First-principles data

[DFT (LDA)] monoclinic Li2MnO3, biaxial ε∥ = +3%, (001) plane: hole effective mass mh* harmonically averaged over directions = 2.974 mₑ, largest local magnetic moment (spin contribution) = 2.540 μB, elastic strain energy = 13.40 meV atom⁻¹, average of the two in-plane principal stresses (tension taken as positive) = 9.370 GPa; vs measured: Li2MnO3 (C2/m): ordered moment 2.29 μB (for Mn, roughly, at 10 K, by neutron diffraction, on a single crystal)
[r²SCAN+D3(BJ)] LuCu2InO4 in P-3m1: heat of formation = -1.9 eV per atom